First-principles data

chalcopyrite BeSnAs2 [I-42d]
functional: r2SCAN meta-GGA
calculated density: 5.172 g/cm^3
mean nearest-neighbour (NN) spacing: 2.364 Å
unit cell dimension a: 5.615 Å
unit-cell parameter c: 11.30 Å
average distance from the As site to its 2 nearest neighbors: 2.280 Å

K2ClBr [R-3m]
functional: HSE06 hybrid DFT
calculated density: 2.332 g/cm^3
mean nearest-neighbour (NN) spacing: 3.230 Å
unit cell dimension a: 4.599 Å
unit-cell parameter c: 22.57 Å
average distance from the K site to its 6 nearest neighbors: 3.255 Å

double perovskite Ba2ScSbO6, biaxial ε∥ = +2.25%, (001) plane
functional: r2SCAN meta-GGA
calculated density: 6.228 g/cm^3
mean nearest-neighbour (NN) spacing: 2.198 Å
shortest O–X distance (X in the first shell): 1.984 Å
largest O–ligand distance in the first coordination shell: 2.175 Å
ε⊥ (normal to the (001) plane): -1.348 %
observed: unstrained Ba2ScSbO6 (tetragonal): density 6.54 g/cm³

CrHfWN3 [P3m1]
functional: r2SCAN meta-GGA
calculated density: 12.55 g/cm^3
mean nearest-neighbour (NN) spacing: 2.126 Å
unit cell dimension a: 2.879 Å
unit-cell parameter c: 8.408 Å
average distance from the Hf site to its 6 nearest neighbors: 2.309 Å

CaY2Zn2Au [I4mm]
functional: r2SCAN meta-GGA
calculated density: 6.503 g/cm^3
mean nearest-neighbour (NN) spacing: 3.061 Å
unit cell dimension a: 5.087 Å
unit-cell parameter c: 21.53 Å
average first-shell bond length around the Zn site: 3.304 Å

Mg2PtSi2 [P4/mbm]
functional: r2SCAN meta-GGA
calculated density: 5.945 g/cm^3
mean nearest-neighbour (NN) spacing: 2.520 Å
unit cell dimension a: 6.203 Å
unit-cell parameter c: 4.353 Å
average distance from the Pt site to its 4 nearest neighbors: 2.420 Å

TiVC [P2_1/m]
functional: r2SCAN meta-GGA
calculated density: 5.171 g/cm^3
mean nearest-neighbour (NN) spacing: 2.046 Å
unit cell dimension a: 4.692 Å
b-axis lattice constant: 2.933 Å
unit-cell parameter c: 5.177 Å
β (conventional cell): 92.72 deg

CuBS2 [I-42d]
functional: r2SCAN meta-GGA
calculated density: 4.089 g/cm^3
mean nearest-neighbour (NN) spacing: 2.027 Å
unit cell dimension a: 4.987 Å
unit-cell parameter c: 9.043 Å
average distance from the B site to its 4 nearest neighbors: 1.949 Å
observed: a = 5.044, c = 8.947 Å (powder X-ray diffraction)

Cd4ZnS3Te2 [R3m]
functional: r2SCAN meta-GGA
calculated density: 5.170 g/cm^3
mean nearest-neighbour (NN) spacing: 2.563 Å
unit cell dimension a: 4.269 Å
unit-cell parameter c: 52.91 Å
average distance from the Zn site to its 4 nearest neighbors: 2.481 Å

CuPd2Sn [P4/mmm]
functional: GGA-PBEsol
calculated density: 10.88 g/cm^3
mean nearest-neighbour (NN) spacing: 2.755 Å
mean interatomic distance between palladium and its 12 nearest neighbouring atoms: 2.774 Å
mean interatomic distance between copper and its 12 nearest neighbouring atoms: 2.774 Å
observed: CuPd2Sn (cabriite): density 10.7 g/cm³

Nb2N [P4_2/mnm]
functional: r2SCAN meta-GGA
calculated density: 8.081 g/cm^3
mean nearest-neighbour (NN) spacing: 2.098 Å
unit cell dimension a: 5.156 Å
unit-cell parameter c: 3.089 Å
average distance from the Nb site to its 3 nearest neighbors: 2.157 Å
observed: Nb2N (hexagonal close-packed, P63/mmc): density 8.08 g/cm³ (pycnometry)

MgHgGe2As3P [P1]
functional: r2SCAN meta-GGA
calculated density: 5.363 g/cm^3
mean nearest-neighbour (NN) spacing: 2.430 Å
unit cell dimension a: 5.878 Å
b-axis lattice constant: 5.931 Å
unit-cell parameter c: 6.929 Å
average distance from the Ge site to its 4 nearest neighbors: 2.416 Å

Ru5Cu3 [P-6m2]
functional: r2SCAN meta-GGA
calculated density: 11.13 g/cm^3
mean nearest-neighbour (NN) spacing: 2.571 Å
unit cell dimension a: 2.674 Å
unit-cell parameter c: 16.76 Å
average distance from the Cu site to its 12 nearest neighbors: 2.618 Å

Mo3TeS8 [R-3m]
functional: r2SCAN+rVV10
calculated density: 4.471 g/cm^3
mean nearest-neighbour (NN) spacing: 2.464 Å
unit cell dimension a: 6.996 Å
unit-cell parameter c: 17.66 Å
mean interatomic distance between tellurium and its 6 nearest neighbouring atoms: 2.528 Å
mean interatomic distance between molybdenum and its 6 nearest neighbouring atoms: 2.459 Å

Pb2FeO2F2 [I4/mmm]
functional: r2SCAN meta-GGA
calculated density: 8.263 g/cm^3
mean nearest-neighbour (NN) spacing: 2.313 Å
unit cell dimension a: 4.024 Å
unit-cell parameter c: 13.41 Å
average distance from the Pb site to its 8 nearest neighbors: 2.621 Å

BaAl2Zn2 [I4/mmm]
functional: GGA-PBEsol
calculated density: 4.969 g/cm^3
mean nearest-neighbour (NN) spacing: 2.785 Å
unit cell dimension a: 4.345 Å
unit-cell parameter c: 11.40 Å
average distance from the Zn site to its 4 nearest neighbors: 2.643 Å

LiGaSSe [Cm]
functional: rVV10
calculated density: 3.752 g/cm^3
mean nearest-neighbour (NN) spacing: 2.410 Å
unit cell dimension a: 14.40 Å
b-axis lattice constant: 3.703 Å
unit-cell parameter c: 7.014 Å
β (conventional cell): 117.3 deg

Ta2HfSiC4 [P3m1]
functional: r2SCAN meta-GGA
calculated density: 9.423 g/cm^3
mean nearest-neighbour (NN) spacing: 2.018 Å
unit cell dimension a: 3.339 Å
unit-cell parameter c: 11.25 Å
average distance from the Hf site to its 4 nearest neighbors: 2.135 Å

Ga2AlP3 [P6_3mc]
functional: r2SCAN meta-GGA
calculated density: 3.524 g/cm^3
mean nearest-neighbour (NN) spacing: 2.362 Å
unit cell dimension a: 3.851 Å
unit-cell parameter c: 19.04 Å
average distance from the P site to its 4 nearest neighbors: 2.365 Å

CuAlO2 [I-42d]
functional: r2SCAN meta-GGA
calculated density: 4.658 g/cm^3
mean nearest-neighbour (NN) spacing: 1.852 Å
unit cell dimension a: 4.551 Å
unit-cell parameter c: 8.438 Å
mean interatomic distance between copper and its 4 nearest neighbouring atoms: 2.113 Å
observed: CuAlO2 (rhombohedral, R-3m): density 5.104 g/cm³ (X-ray)

Ni3TeO6-type ScSbMn2O6
functional: r2SCAN meta-GGA
remark: not the ground state
calculated density: 5.349 g/cm^3
mean nearest-neighbour (NN) spacing: 2.019 Å
unit cell dimension a: 5.341 Å
unit-cell parameter c: 14.04 Å
average distance from the Mn site to its 6 nearest neighbors: 2.231 Å
observed: a = 5.342, c = 14.06 Å (powder, 300 K, combined neutron and X-ray Rietveld refinement)

W3C2 [R-3c]
functional: r2SCAN meta-GGA
calculated density: 16.34 g/cm^3
mean nearest-neighbour (NN) spacing: 2.101 Å
unit cell dimension a: 5.140 Å
unit-cell parameter c: 15.34 Å
average distance from the W site to its 4 nearest neighbors: 2.132 Å

Cu7AgO4 [C2/m]
functional: r2SCAN meta-GGA
calculated density: 6.247 g/cm^3
mean nearest-neighbour (NN) spacing: 1.874 Å
unit cell dimension a: 14.19 Å
b-axis lattice constant: 3.668 Å
unit-cell parameter c: 7.199 Å
β (conventional cell): 118.9 deg

Cd4Mg2Se3STe2 [C2]
functional: HSE06 hybrid DFT
calculated density: 4.782 g/cm^3
mean nearest-neighbour (NN) spacing: 2.621 Å
unit cell dimension a: 6.207 Å
b-axis lattice constant: 18.43 Å
unit-cell parameter c: 6.207 Å
β (conventional cell): 90.06 deg